Computed values

We ran LDA on GeSi7 (space group Amm2) (at 3 GPa) and found that its volume is 19 Å³ per atom.
We ran r²SCAN+D3(BJ) on ordered InTe₀.₁₂₅S₀.₁₂₅Se₀.₇₅ (space group Cm) and found that its electron effective mass is 0.12 electron masses.
We ran PBEsol on ordered Sc₀.₄Ga₀.₄Al₀.₂N (space group I4̄m2) and found that its lattice constant a is 3.260 Å, its lattice constant c is 23.12 Å, its density is 4.410 g/cm³ and its mean distance to the nearest neighbour is 1.976 Å.
We ran GFN1-xTB (tight binding) on titanium(III) nitride (remark: without LO-TO splitting) and found that its highest zone-center phonon is 283 cm⁻¹.
We ran PBEsol on InLiO (space group P4/mmm) (at 5 GPa) and found that its lowest optical phonon at the zone centre (negative if imaginary) is 74.35 cm⁻¹.
We ran r2SCAN on CsLiNb2O6 (space group P4/mmm) (remark: doubtful) and found that its hole mass (harmonic mean over directions) is 0.992 m_e.
When terbium monoarsenide (space group Fm3̄m) is calculated with PBEsol, the lattice constant a is 5.759 Å, the density is 8.130 g/cm³, the mean distance to the nearest neighbour is 2.880 Å, the shortest distance from As to its first shell of neighbours is 2.880 Å and the longest distance from As to its first shell of neighbours is 2.880 Å. Experiment gives it a = 5.827 Å (NaCl type).
When Ag₂CdTl (space group Pmm2) (-3% uniaxial strain along [100]) is calculated with PBE, the density of states within about 0.2 eV of the Fermi level is 0.321 states/eV per atom and the uniaxial stress, positive in tension is -1.871 GPa.
When calcite-type iron(III) borate (space group R3̄c) (-0.8% uniaxial strain along [0001]) is calculated with r2SCAN (remark: not the ground state), the volume is 9 Å³ per atom. Experimentally, unstrained FeBO3 (R-3c) has a volume of 8.95 Å³/atom (diffraction).
We ran PBEsol on LiBiTi₂O₆ (space group R3) and found that its formation energy is -2.5 eV per atom.
When a sheet of lead(IV) fluoride is calculated with PET-OMat-S (machine-learned potential) (remark: without LO-TO splitting), the highest zone-center phonon is 604 cm⁻¹.
We ran PBEsol on dipotassium tritelluride (space group Pnma) (+3.6% shear strain between [010] and [001]) and found that its mean distance to the nearest neighbour is 3.094 Å, its shortest distance from K to its first shell of neighbours is 3.453 Å and its longest distance from K to its first shell of neighbours is 3.979 Å.
We ran PBE on a sheet of CoBiSbTe₄ (remark: doubtful) and found that its density of states within about 0.2 eV of the Fermi level is 0.452 states/eV per atom.
When ordered In₀.₅Ga₀.₂₅Al₀.₂₅P (space group P3m1) (P3m1 order with 30% unlike pairs) is calculated with PBE, the density is 3.966 g/cm³, the mean distance to the nearest neighbour is 2.441 Å, the lattice constant a is 4.040 Å and the lattice constant c is 26.66 Å.
We ran r2SCAN on HfPt2SeTe5 (space group P3m1) and found that its density of states within about 0.2 eV of the Fermi level is 0.238 states/eV per atom.
We ran r2SCAN on IrPtNi₆Si₈ (space group Pm) (remark: doubtful: it includes the strain energy of another functional's geometry) and found that its formation energy is -0.5 eV per atom.
We ran LDA on GaAl2 (space group P-3m1) (+2.4% biaxial strain in the (0001) plane) (remark: doubtful: the k-mesh, or the interpolation on it, may be too coarse) and found that its lowest optical phonon at the zone centre (negative if imaginary) is 69.06 cm⁻¹.
We ran SCAN on ordered Ba₀.₅Sr₀.₅TiO₃ (space group Pmm2) (+0.8% uniaxial strain along [001]) and found that its computed band gap is 2.5 eV. In the lab, Ba0.5Sr0.5TiO3 (alloy, Pm-3m) shows an optical gap of 3.2 eV (film, spin-coated at 8000 rpm on Si(100), annealed 850 C, reflectance Tauc plot).
We ran HSE06@PBE on ordered SnS₁.₅Se₀.₅ (space group Cm) (+1.5% biaxial strain in the (100) plane) and found that its computed smallest direct gap is 1.813 eV.
We ran PBEsol on RuCu₂Co₂ (space group I4/mmm) and found that its volume is 11 Å³ per atom.
We ran MACE-MPA-0+D3(BJ) (machine-learned potential) on ordered ScGa₀.₅Al₀.₅O₃ (space group R3) and found that its bulk modulus is 183 GPa.
We ran PBE on Pt₃IrGe₂Si₂ (space group Pm) and found that its density of states within about 0.2 eV of the Fermi level is 0.265 states/eV per atom.
We ran r²SCAN+rVV10 on CuAu-ordered GaP₀.₅As₀.₅ (-0.5% biaxial strain in the (001) plane) and found that its computed smallest direct gap is 1.587 eV. In the lab, GaP0.5As0.5 (alloy, F-43m) shows a smallest direct gap of 2.04 eV (polycrystal, 1e+17 carriers per cm³, 300 K, electroreflectance).
We ran PBEsol on MnZrO₃ (space group R3c) (remark: not the ground state) and found that its electron effective mass is 2.16 electron masses.
We ran PET-OMAD-S (machine-learned potential) on simple cubic elemental silicon (started as R-3m) (remark: doubtful: it includes the strain energy of another functional's geometry) and found that its energy relative to the Pm-3m structure is -1.16 meV/atom.
We ran PET-OMat-S (machine-learned potential) on RuSi₂ (space group Fm3̄m) and found that its volume is 15 Å³ per atom.
We ran MACE-MPA-0+D3(BJ) (machine-learned potential) on Al₂NP (space group R3m) and found that its bulk modulus is 115 GPa.
We ran vdW-DF on scheelite lutetium vanadate and found that its computed band gap is 2.6 eV. Experimentally, LuVO4 (I41/amd) has a band gap of 3.87 eV (luminescence excitation spectra).
When B₂NP (space group Cm) (+0.75% biaxial strain in the (001) plane) is calculated with PBEsol, the hole mass (harmonic mean over directions) is 0.399 m_e, the energy relative to the unstrained cell is 1.454 meV/atom and the mean in-plane stress, positive in tension is 3.811 GPa.
We ran PBE on B6As (space group R-3m) and found that its formation energy is -0.2 eV per atom.
We ran LDA on GaGe2SbTe5 (space group P3m1) and found that its volume is 27 Å³ per atom.
When RuIn₃ (space group P4₂/mnm) (+3% uniaxial strain along [001], other dimensions held) is calculated with PBEsol (remark: doubtful: the gap is so narrow that the bands may be inverted), the hole mass (harmonic mean over directions) is 0.304 m_e.